* ZrHfSr2O6(100) (I4/m), 5.7 Å slab: r²SCAN VBM depth below vacuum 5.5 eV
* magnesium metasilicate (C2/m): AM05 atomic volume 9 Å^3/atom [measured: MgSiO3 (Pbca): volume 10.39 Å³/atom (diffraction)]
* Bi3SbTe6 (Pm), atomically thin sheet, 2-layer: PBE+D3 computed direct gap Eg,dir 0.542 eV
* Zn3CdO4 (P3m1): GGA-PBEsol computed energy gap between occupied and unoccupied states 0.083 eV
* rhombohedral graphite (carbon), atomically thin sheet, 4-layer: GGA-PBE (remark: doubtful: it includes the strain energy of another functional's geometry) cleaving energy -0.1 J/m²
* GaIn3Se3S (P3m1), Hg(Ga), 1 of 4 replaced: r²SCAN+D3(BJ) (remark: doubtful: the moment doesn't fit the electron count, so bands are partly filled on this k-mesh) computed max. energy gap near EF 0.568 eV, computed energy gap between occupied and unoccupied states 0.000 eV
* bcc indium(111), 20.4 Å slab: GGA-PBEsol (remark: doubtful) specific surface energy 0.4 J/m² [measured: In (I4/mmm): mean surface energy 0.63 J/m² (generally measured just below the melting point)]
* GeSiO4 (C2): RPBE computed energy band gap 4.0 eV
* lithium bismuthate(11-20) (R-3c), 10.8 Å slab: GGA-PBEsol specific surface energy 1.2 J/m²
* alumina(11-20) (R-3), 9.6 Å slab: GGA-PBEsol mean nearest-neighbour distance 1.816 Å, separation of the film's two opposite outermost atomic planes 9.085 Å, min. internuclear distance 1.713 Å
* NaLaOSe (R3m), (11-20) surface, 16.0 Å film: PBE0@PBE computed direct gap Eg,dir 3.246 eV
* NaTiAsCl (R3m), (11-20) surface, 5.2 Å film: LDA mean nearest-neighbour distance 2.468 Å, separation of the film's two opposite outermost atomic planes 5.022 Å, min. internuclear distance 2.358 Å
* magnesium phosphide(10-11) (P-3m1), 12.5 Å slab: HSE06 VBM depth below vacuum 6.0 eV
* GaAlSc2SiO8 (Cm): GGA-PBEsol atomic volume 10 Å^3/atom
* TiGeO4 (Cmmm): SevenNet-0+D3(BJ) (machine-learned potential) atomic volume 10 Å^3/atom
* CuBi(11-20) (P63/mmc), 11.1 Å slab: WC E_vac − EF 4.3 eV
* Sn4S5Se3 (R3m): LDA cell parameter a 7.357 Å, c 18.19 Å
* Pb2SeTe (P-1), neutral Pb-on-Te antisite (site 2 of 2), 24-atom cell, from the pure elements: optB88-vdW (remark: doubtful: it includes the strain energy of another functional's geometry) E_f 2.2 eV
* TiZr2Se6, atomically thin sheet: PET-MAD-S 1.6 (machine-learned potential) maximum phonon frequency at Γ (simulation cell) 273.2 cm^-1
* SnZrTe4 (P2/m): PBE+D3(BJ) average interlayer distance d 6.327 Å
* NaLiNb2O6 (R3), F substituting for O (site 2 of 2), 8.33% F: HSE06@PBE computed max. energy gap near EF 3.806 eV, computed energy gap between occupied and unoccupied states 1.257 eV, net spin magnetization integrated over the cell 1 μ_B, largest on-site spin moment 0.354 μ_B
* wurtzite cadmium sulfide (P63mc): PBE+D3(BJ) (remark: doubtful: it includes the strain energy of another functional's geometry) ΔHf -0.7 eV/atom [measured: formation enthalpy -162 kJ/mol (298 K)]
* Zn5Mg3O8 (Imm2), La(Mg) (site 2 of 3), 1 of 6 replaced: MACE-MPA-0 (machine-learned potential) substitution energy -0.2 eV
* Zr2CN(10-10) (R-3m), 4.7 Å slab: GGA-PBE (remark: doubtful: it includes the strain energy of another functional's geometry) specific surface energy 3.2 J/m²